Simulation summary

Formula	Space group	System	Functional	Volume [Å³ per atom]	experiment
PbCN$_{2}$	P6$_{3}$/mmc	-	mBEEF	18	PbCN2 (Pna21): volume 15.75 Å³/atom (diffraction)
alpha-PbO2-type SnO2	Pbcn	-	rigid-ion Morse (force field)	12	SnO2 (P42/mnm): volume 11.92 Å³/atom (diffraction)
Sn3Cl4Br2	P-3m1	-	r²SCAN+rVV10	30	-
C$_{32}$H$_{22}$Br$_{2}$O$_{2}$	P-1	at 2 GPa	r²SCAN+D3(BJ)	9	C32H22Br2O2 (P-1) at ambient pressure: volume 10.48 Å³/atom (153 K, diffraction)
HfSTe	F-43m	-	DFT-r2SCAN	28	-
MoW3S8	Imm2	-1.5% uniaxial strain along [100]	rev-vdW-DF2	18	-
InAl$_{5}$SbAs$_{5}$	Pmm2	-	DFT-PBEsol	25	-
CsKNa$_{2}$Mg$_{4}$P$_{4}$	I4mm	-	DFT-r2SCAN	26	-